DFT results

According to r2SCAN, Sc7CrV8O32 (C2) has an E_f of -3.01 eV/atom.
According to r2SCAN, the (10-10) surface of C40 TaSi2 (P6422) has a surface formation energy of 2.40 J/m².
Experimentally, In0.75Ga0.25As (alloy, F-43m) has a band gap of 0.57 eV (12 K, band-to-band photoluminescence peak). At the r²SCANh level, luzonite-type In3GaAs4 (P-43m) shows a theoretical minimum direct energy gap of 0.66 eV, a crystal density of 5.54 g/cm³ and an energy relative to competing phases of 15 meV per atom.
At the r2SCAN level, the (103) surface of Zr-Ta-Ru compound ZrTaRu2 (P4/mmm) shows a surface formation energy of 2.21 J/m².
According to r2SCAN, a Ta5Si3N(11-22) slab (P6_3/mcm) (remark: on (11−22), with the saddle 0.57 eV below the gas) has a ΔE‡_diss from H2O(g) (r²SCAN) of 0.00 eV.
At the r²SCAN+rVV10 level, the (21-30) surface of BaIn2P2 (P63/mmc) shows a surface formation energy of 0.84 J/m².
At the r2SCAN level, antiperovskite Ni3CdC shows an E_f of 0.02 eV/atom.
According to r2SCAN, the (210) surface of Ni2GeO4 (Fd-3m) (remark: may be polar) has a surface formation energy of 1.74 J/m².